With HSE06 hybrid DFT, we obtain for a (110) slab of cubic MgScZrIr (F-43m) (4.7 Å thick film) a calculated band-gap energy of 0.0 eV.
With HSE06 hybrid DFT, we obtain for a (110) slab of tetragonal In₂SnS (I-42d) (6.6 Å thick film) a calculated band-gap energy of 0.7 eV.
Calculations on a (110) slab of cubic TaRuFeAl (F-43m) (4.2 Å thick film) with PBEsol+SOC yield a calculated band-gap energy of 0.0 eV.
With DFT (PBEsol), we obtain for the (010) surface of InAl4As3Sb2 (Imm2) (4.2 Å film) a calculated band-gap energy of 1.2 eV.
With HSE06 hybrid DFT, we obtain for a (010) slab of monoclinic LaCoN₃ (C2/m) (4.0 Å thick film) a calculated band-gap energy of 1.6 eV.
With r2SCAN0, we obtain for orthorhombic ScLiHfSe₄ (Imma) a calculated band-gap energy of 2.5 eV.
Calculations on a (100) slab of tetragonal RbCaCl₃ (P4/mbm) (7.4 Å thick film) with HSE06 hybrid DFT yield a calculated band-gap energy of 6.3 eV.
With HISS, we obtain for a (10-10) slab of hexagonal Zr₃PtNi₂Zn₃ (P-62m) (12.0 Å thick film) a calculated band-gap energy of 0.0 eV.
Experiment gives bulk RuB2 (Pmmn) a band gap of 0 eV (a metal, no gap). With DFT (PBEsol), we obtain for a (100) slab of orthorhombic RuB₂ (7.1 Å thick film) a calculated band-gap energy of 0.0 eV.
With TASK, we obtain for the (001) surface of Sc2As (P4/nmm) (14.8 Å film) a calculated band-gap energy of 0.0 eV.
Calculations on GaAl4PAs4 (Imm2) with DFT (PBEsol) yield a calculated band-gap energy of 1.3 eV.
With DFT (PBEsol), we obtain for the (101) surface of Ta5Mo2 (I4/mmm) (9.6 Å film) a calculated band-gap energy of 0.0 eV.
With BLYP, we obtain for a (11-20) slab of rhombohedral KNCO (R3m) (8.3 Å thick film) a calculated band-gap energy of 4.5 eV.
With HSEsol, we obtain for monoclinic RbKLiAs (P2₁/m) a calculated band-gap energy of 1.3 eV.
Calculations on tetragonal Ru₂NiCu (P4/mmm) with DFT (PBEsol) yield a calculated band-gap energy of 0.0 eV.
With HSE06 hybrid DFT, we obtain for a (10-10) slab of hexagonal Hf₃Zr₃AuSb₂ (P-62m) (6.7 Å thick film) a calculated band-gap energy of 0.0 eV.
Calculations on a (100) slab of orthorhombic VPtB (Cmcm) (9.3 Å thick film) with SOGGA yield a calculated band-gap energy of 0.0 eV.
In the lab, bulk Ba2ThCu2S5 (C2/m) shows a band gap of 1.86 eV (single crystal, single-crystal optical measurement). With DFT (PBEsol), we obtain for a (010) slab of monoclinic Ba₂ThCu₂S₅ (C2/m) (8.1 Å thick film) a calculated band-gap energy of 1.0 eV.
As measured, CoB (Pnma) has a band gap of 0 eV (a metal, no gap). Calculations on CoB (I41/amd) with HSE06 hybrid DFT yield a calculated band-gap energy of 0.0 eV.
Calculations on a (100) slab of tetragonal Rh₈Sn (I4/mmm) (8.1 Å thick film) with r2SCAN+SOC yield a calculated band-gap energy of 0.0 eV.
With MS-PBEl, we obtain for Ba8Au2P (C2/m) a calculated band-gap energy of 0.0 eV.
Calculations on a (10-10) slab of rhombohedral V₃Cr₃Ge₂ (R32) (3.8 Å thick film) with HSEsol yield a calculated band-gap energy of 0.0 eV.
With HSEsol, we obtain for a (110) slab of cubic HfIrCoIn (F-43m) (6.7 Å thick film) a calculated band-gap energy of 0.0 eV.
Calculations on orthorhombic TaIr₅ (Cmmm) with HSE06 hybrid DFT yield a calculated band-gap energy of 0.0 eV.